1. orthorhombic GeN₂Zn, temperature: 300: DFT-r2SCAN highest principal lattice thermal conductivity (LTC) at 300 K from an r2SCAN phonon BTE calculation 66.59 W/m-K, isotopically pure average lattice thermal conductivity at 300 K (r2SCAN, BTE) 68.52 W/m-K, Γ_4ph/Γ_total of heat-carrying phonons at 300 K (r2SCAN, BTE) 3.7 %, cutoff MFP giving half of the total lattice thermal conductivity at 300 K by the BTE with the r2SCAN meta-GGA 465.0 nm, lattice thermal conductivity along the a axis at 300 K from the Boltzmann transport equation with r2SCAN 60.06 W/m-K, phonon thermal conductivity along b at 300 K from r²SCAN Boltzmann transport calculations 63.89 W/m-K
2. intermetallic Pr₂₃Ir₇Tl₄ [P6₃mc]: DFT-r2SCAN (remark: 4f moments left out) total magnetic moment per atom 0.00 μ_B/atom
3. calcium silver silicide CaAg₂Si₂ [P4/nmm], (102)-oriented surface: DFT-r2SCAN E_surf 0.81 J m-2
4. CaC2 [P63/mmc]: HSE06+D3 ω of the strongest Raman mode in HSE06 1950 cm^-1, HSE06 differential Raman cross section per unit volume of the most intense peak above 50 cm⁻¹ 584.5 10⁻⁹ per cm and steradian, sum of HSE06 scattering efficiencies of all Raman peaks above 50 cm⁻¹ excluding longitudinal optical phonons 785.0 10⁻⁹ per cm and steradian, fraction of the total integrated Raman intensity in the strongest peak (HSE06) 74 %, highest Γ-point phonon frequency without LO–TO splitting (HSE06) 1956 cm^-1 [expt.: CaC2 (I4/mmm): highest zone-centre phonon = 1864 cm⁻¹ (powder, Raman at room temperature)]